DFT results

Formula & Space group & System & Functional & Remark & Result & expt. \\
\hline
Ta$_{5}$Zr & Cmmm, orthorhombic & - & PET-OMat-S (machine-learned potential) & - & min. optical phonon freq. at Γ (imag. as negative) 52.01 cm-1 & - \\
Zr$_{2}$InAs & R3m, rhombohedral & - & DFT (r2SCAN) & - & min. optical phonon freq. at Γ (imag. as negative) 78.67 cm-1 & - \\
LuTi$_{2}$Ga$_{4}$ & I4/mmm, tetragonal & uniaxial strain ε = +2.4% along [001] & PET-OMAD-S (machine-learned potential) & - & min. optical phonon freq. at Γ (imag. as negative) 52.44 cm-1 & - \\
β-digallium triselenide & - & (001)-plane biaxial strain: +1.6% & DFT (r2SCAN) & - & min. optical phonon freq. at Γ (imag. as negative) 55.23 cm-1; direction-averaged optical dielectric constant 6.822; orientationally averaged refractive index in the long-wavelength limit 2.612 & unstrained Ga2Se3 (F-43m): refractive index = 2.7 (Wemple-DiDomenico fit to the index from reflectance below the gap); unstrained Ga2Se3 (phase not stated): electronic permittivity = 8.9 \\
CdHg$_{4}$Se$_{3}$Te$_{2}$ & Imm2, orthorhombic & - & SOGGA & - & min. optical phonon freq. at Γ (imag. as negative) 15.81 cm-1 & - \\
Sn$_{3}$Si$_{3}$N$_{8}$ & R$\bar{3}$m, rhombohedral & - & DFT (r2SCAN) & - & min. optical phonon freq. at Γ (imag. as negative) 170.7 cm-1 & - \\
W$_{2}$TiMoSe$_{8}$ & Pmm2, orthorhombic & applied [010]–[100] shear of +1.5% & GFN1-xTB (tight binding) & doubtful: it relaxed to a cell whose proportions differ from the given one's by over 8% & min. optical phonon freq. at Γ (imag. as negative) 15.77 cm-1 & - \\
BaCdPt$_{2}$Al & I$\bar{4}$m2, tetragonal & - & SevenNet-l3i5 (machine-learned potential) & - & min. optical phonon freq. at Γ (imag. as negative) 43.49 cm-1 & - \\
TiCu2Al & Fm-3m & +3% uniaxial strain along [110], other dimensions held & HISS & - & min. optical phonon freq. at Γ (imag. as negative) 131.6 cm-1 & - \\
CdCaTe$_{2}$ & P4/mmm, tetragonal & - & PET-OMAD-S (machine-learned potential) & - & min. optical phonon freq. at Γ (imag. as negative) 23.42 cm-1 & - \\
CH$_{3}$Cl & Cmc2$_{1}$, orthorhombic & P = 1.5 GPa & rVV10 & - & min. optical phonon freq. at Γ (imag. as negative) 97.26 cm-1 & - \\
Ba$_{3}$Mg$_{4}$O$_{7}$ & Immm, orthorhombic & - & DFT (PBEsol) & - & min. optical phonon freq. at Γ (imag. as negative) -279.4 cm-1 & - \\
KCN & Pmmn & - & DFT-LDA & - & min. optical phonon freq. at Γ (imag. as negative) 51.49 cm-1; direction-averaged optical dielectric constant 2.222; orientationally averaged refractive index in the long-wavelength limit 1.491 & KCN (cubic, Fm-3m): refractive index = 1.41 (at 589 nm) \\
SnGe$_{4}$Si & Imm2, orthorhombic & - & MACE-MPA-0 (machine-learned potential) & - & min. optical phonon freq. at Γ (imag. as negative) 68.36 cm-1 & - \\
La$_{2}$Fe$_{2}$Al$_{2}$C & C2/m, monoclinic & (001)-plane biaxial strain: +0.8% & SevenNet-l3i5 (machine-learned potential) & - & min. optical phonon freq. at Γ (imag. as negative) 90.79 cm-1 & - \\
Sn$_{2}$Si$_{2}$Ge & R3m, rhombohedral & - & DFT (PBEsol) & - & min. optical phonon freq. at Γ (imag. as negative) 35.08 cm-1 & - \\